formula & symmetry & case & functional & remark & result & observed \\
\hline
AlB4Sb5 & Cm & S substituting for Sb (site 2 of 5), 1 in 15 & PET-OMAD-S (machine-learned potential) & - & energy of substitution 0.67 eV & - \\
Mg2Sn2As3 & R3m & (11-20) surface, 4.0 Å film & DFT-r2SCAN & doubtful & near-Fermi-level density of states (DOS, window half-width ≈ 0.2 eV) 0.166 states/eV per atom & - \\
Li2TaNbO6 & R3 & - & DFT-PBEsol & - & mass density 6.065 g cm⁻³; mean nearest-neighbour (NN) spacing 1.928 Å; unit-cell edge length a 5.136 Å; unit-cell parameter c 13.79 Å; mean separation ⟨d⟩ between tantalum and its 6 closest neighbors 1.993 Å; mean separation ⟨d⟩ between niobium and its 6 closest neighbors 1.993 Å & - \\
zinc-blende InSb & - & (110) surface, slab thickness = 6.9 Å & DFT-PBEsol & - & surface energy σ 0.47 J/m^2 & - \\
FeSi-type RuSi & P2$_1$3, cubic & - & DFT-PBEsol & - & unit-cell edge length a 4.688 Å & a = 4.707 Å (B20) \\
InAl$_2$N$_3$ & Pm, monoclinic & - & DFT-PBE & - & average volume per atom 12.3 Å3/atom & - \\
Ge$_3$N$_4$ & I$\bar{4}$3d, cubic & V$_\text{N}^{0}$ center, 28-atom supercell, N-rich conditions & DFT-PBEsol & - & formation energy E$_f$ 2.62 eV & - \\
TaCl$_4$ & C2/m, monoclinic & - & PBE+D3(BJ) & - & calculated bandgap 1.05 eV & - \\
PtPdGeSi & Pmn21 & (100) surface, 7.2 Å film & MACE-MPA-0 (machine-learned potential) & - & surface energy σ 1.21 J/m^2 & - \\
low quartz (SiO$_2$) & - & (0001) surface, slab thickness = 9.1 Å & HSE06@PBE & - & calculated direct band gap 5.790 eV & bulk SiO2 (P42/mnm): optical gap = 8.75 eV (single crystal, 290 K, optical absorption threshold) \\
In$_2$SeS & R3m, rhombohedral & 2D form, 4 layers thick & PBE+D3(BJ) & doubtful & ionization potential (IP) 5.89 eV & - \\
PdPtHgTe$_3$ & C2/m, monoclinic & - & DFT-PBEsol & - & near-Fermi-level density of states (DOS, window half-width ≈ 0.4 eV) 0.294 states/eV per atom; ΔE$_{mix}$ vs. P$\bar{3}$m1 Pt$_2$HgTe$_3$ and P$\bar{3}$m1 Pd$_2$HgTe$_3$ 2.837 meV per atom & - \\
PtTe & R-3m & - & rev-vdW-DF2 & - & near-Fermi-level density of states (DOS, window half-width ≈ 0.4 eV) 0.467 states/eV per atom & - \\
CaMg$_2$Bi$_2$ & P$\bar{3}$m1, trigonal & (11$\bar{2}$0) surface, slab thickness = 7.2 Å & DFT (LDA) & - & ionization potential (IP) 4.49 eV & - \\
CdHgTe$_2$ & R3m, rhombohedral & (11$\bar{2}$0) surface, slab thickness = 4.6 Å & PBE+D3(BJ) & - & electron affinity (EA) 3.24 eV & - \\
HfTiO$_4$ & P2$_1$/m, monoclinic & (010) surface, slab thickness = 5.5 Å & DFT-PBE & - & surface energy σ 0.91 J/m^2 & - \\